Simulation summary

| Formula | Symmetry | Case | experiment | Theory | Calculated smallest direct gap [eV] |
|---|---|---|---|---|---|
| ZnSiN2 | R3m | (11-20) surface, 9.3 Å film | - | PBE0@PBE | 3.187 |
| vacancy-ordered double perovskite cesium hexachlorostannate | - | - | optical gap 4.39 eV (powder, UV-vis absorption edge) | HSE06@PBE | 4.043 |
| trigonal HgCd2SeTe2(11-20) slab | P3m1 | 4.5 Å thick film | - | SCAN | 1.760 |
| hexagonal ZnMgO2 | P-6m2 | - | ZnMgO2 (alloy, P63mc): band gap 4.5 eV (film) | DFT (LDA) | 2.242 |
| Ga4Se3S | Cm | sheet, 4 layers | - | GLLB-SC | 2.289 |
| monoclinic potassium hydrosulfide(100) slab | P21/m | 8.4 Å thick film | - | hybrid DFT (HSE06) | 3.991 |
| SnHfO3 | R-3 | sheet, 2 layers | - | r2SCAN+rVV10 | 3.665 |
| rhombohedral Be4CdS3Se2(11-20) slab | R3m | 3.6 Å thick film | - | hybrid DFT (HSE06) | 4.298 |